InIr6Zr5 in Immm, No. 71 / DFT (r2SCAN) / optical reflectivity R at 450 nm: 47 % / optical reflectivity R at 550 nm: 52 % / optical reflectivity R at 633 nm: 55 % / optical reflectivity R at 650 nm: 56 %
C3H6ClN3 in P21/c / r2SCAN+rVV10 / mean atomic volume: 10.2 A^3/atom; vs measured: volume 10.74 Å³/atom (293 K, diffraction)